We ran HSE06 on monoclinic Rb2NaInICl3 [Pm] and found that its calculated band gap is 4.16 eV.
When tetragonal CdSc2InN [P4/mmm] is calculated with N12, the calculated band gap is 0.00 eV.
In the lab, unstrained CdS (sphalerite, F-43m) shows a band gap of 2.42 eV (298 K). When zinc-blende CdS [F-43m] (+1% biaxial strain in the (110) plane, other dimensions held) is calculated with r2SCAN, the calculated band gap is 1.46 eV.
As measured, CdSe0.4Te0.6 (alloy) has a band gap of 1.32 eV (minimum of gap versus composition). We ran PBEsol on rhombohedral Cd5Se2Te3 [R3m] and found that its calculated band gap is 0.17 eV.
Experiment gives unstrained AgAlO2 (Pna21) a band gap of 2.95 eV (powder). When orthorhombic AgAlO2 (+3% uniaxial strain along [001]) is calculated with evGW@r²SCAN, the calculated band gap is 3.13 eV.
When orthorhombic Pb2Ge3C [Imm2] (on the lattice of Sn2Ge3C) is calculated with LDA, the calculated band gap is 0.00 eV.
When monoclinic HfSe2I2 [C2/m] is calculated with GW (G0W0@HSE06), the calculated band gap is 2.56 eV.
We ran HSE06 on hexagonal Mg6PtGa2 [P-62m] and found that its calculated band gap is 0.00 eV.
When rhombohedral SbAsBi6 [R3m] is calculated with r²SCAN+D4, the calculated band gap is 0.00 eV.
We ran HSE06 on orthorhombic YSc2AlN4 [Cmmm] (+1.2% biaxial strain in the (010) plane) and found that its calculated band gap is 1.26 eV.
We ran rev-vdW-DF2 on rhombohedral GeBiSe3 [R-3] (remark: doubtful: the gap is so narrow that the bands may be crossed or inverted) and found that its calculated band gap is 0.11 eV.
When CaZnAsCl [R-3m] is calculated with r²SCAN+D3(BJ), the calculated band gap is 1.36 eV.
We ran r²SCAN+SOC on Ge7Si5C2 [R3m] and found that its calculated band gap is 0.00 eV.
We ran LDA on tetragonal Sr4SbTe2Cl [I4/mmm] and found that its calculated band gap is 0.76 eV.
We ran HSE06 on ZrAgAl [P-6m2] (+1.5% uniaxial strain along [0001]) and found that its calculated band gap is 0.00 eV.
We ran HISS on Cd3ZnS4 [P3m1] and found that its calculated band gap is 2.82 eV.
When tetragonal Mg2CdZnO4 [P-4m2] (+2% biaxial strain in the (001) plane) is calculated with PBEsol+D3(BJ), the calculated band gap is 1.32 eV.
As measured, unstrained CdP2 (P43212) has a band gap of 2.06 eV (single crystal, 300 K). When alpha-CdP2 (-1.5% uniaxial strain along [010], other dimensions held) is calculated with evGW0@r²SCAN, the calculated band gap is 2.18 eV.
We ran HSE06 on tetragonal ZrNiCuSi2 [I-4m2] (-2.4% uniaxial strain along [100]) and found that its calculated band gap is 0.00 eV.
We ran r2SCAN on CaZrTeO6 [P312] and found that its calculated band gap is 3.44 eV.
We ran optPBE-vdW on trigonal Mn2Co [P-3m1] (remark: doubtful) and found that its calculated band gap is 0.00 eV.
Experiment gives BaPtP (P213) a band gap of 0 eV (a metal, no gap). When hexagonal BaPtP [P-6m2] is calculated with LDA, the calculated band gap is 0.00 eV.
We ran r²SCAN+rVV10 on Pd2RhIn3 [P-3m1] and found that its calculated band gap is 0.00 eV.
We ran HSE06 on orthorhombic NbTi3N4 [Pmmm] (on the lattice of HfTi3N4) and found that its calculated band gap is 0.00 eV.
When Sr2Sc2O5 [C2/m] (at 2.5 GPa) is calculated with mBJ, the calculated band gap is 4.80 eV.
We ran PBEsol+SOC on MgMnPt2 [Pmmm] (at 1.5 GPa) and found that its calculated band gap is 0.00 eV.
We ran r2SCAN on tetragonal NiPtCu8 [P4/m] (+0.8% biaxial strain in the (001) plane) and found that its calculated band gap is 0.00 eV.
When GaAs0.5Sb0.5 (alloy, F-43m) is measured, the band gap is 0.81 eV. When monoclinic Ga2AsSb [Cm] is calculated with r²SCANh, the calculated band gap is 0.82 eV.
We ran LDA on orthorhombic TaMo5 [Cmmm] (+1% biaxial strain in the (001) plane) and found that its calculated band gap is 0.00 eV.
When monoclinic WNbRuCu [P2/m] is calculated with BEEF-vdW, the calculated band gap is 0.00 eV.
When rhombohedral TaS2 [R-3m] is calculated with HSE06, the calculated band gap is 0.00 eV.
We ran HISS on 9R-BaRuO3 [R-3m] and found that its calculated band gap is 0.00 eV.